First-principles data

compound  space group  case  method  remark  cell volume per atom [Å3/atom]  experimental value
Cd3STeSe  Cm  -  PBEsol  -  28.8  -
SrPt2Zn3  P6/mmm  -  PET-MAD-S 1.6 (machine-learned potential)  -  18.5  -
Cu3Ti-type Cu<sub>3</sub>Sn  -  -  HISS  -  14.3  volume 14.05 Å³/atom (diffraction)
ZnAl4As4S  R3m  +2.4% biaxial strain in the (0001) plane  r²SCAN+D3(BJ)-ATM  -  22.8  -
Mg<sub>2</sub>Hg<sub>2</sub>Se<sub>3</sub>Te  R3m, rhombohedral  biaxial ε<sub>∥</sub> = -2%, (11-20) plane  PBEsol  -  28.5  -
MgZrBi  P4/nmm, tetragonal  -  PBEsol  -  23.9  -
Ga4PSb3  Cm  -  PBEsol  -  26.2  -
ZrTiNb<sub>2</sub>N<sub>4</sub>  Pmmm, orthorhombic  -  r2SCAN  -  10.8  -
HfPt<sub>2</sub>S<sub>4</sub>Se<sub>2</sub>  P-3m1, trigonal  -  BEEF-vdW  doubtful: it relaxed to a cell whose proportions differ from the given one's by over 8%  23.7  -
RbNaMgO<sub>2</sub>  C2/c, monoclinic  -  PBEsol+D3(BJ)  -  15.2  -
Pb<sub>3</sub>O<sub>4</sub>  Pbam, orthorhombic  biaxial ε<sub>∥</sub> = +0.75%, (100) plane  r2SCAN  -  17.2  unstrained Pb3O4 (P42/mbc): volume 18.20 Å³/atom (293 K, diffraction)
MgZrN<sub>2</sub>  R-3m, rhombohedral  -  LDA  -  11.2  -
Y<sub>2</sub>PtIn  P4/mmm, tetragonal  -  PET-OMAD-S (machine-learned potential)  -  23.1  -
Ti3Cu3SiGe2  P-62m  -  LDA  -  13.5  -
β-Ga<sub>2</sub>Se<sub>3</sub>  Cc, monoclinic  biaxial ε<sub>∥</sub> = +0.8%, (001) plane  HSE06  -  25.8  unstrained Ga2Se3 (Cc): volume 24.56 Å³/atom (diffraction)
double perovskite Ba<sub>2</sub>ScNbO<sub>6</sub>  Fm-3m, cubic  under 8 GPa  SCAN+rVV10  -  13.3  -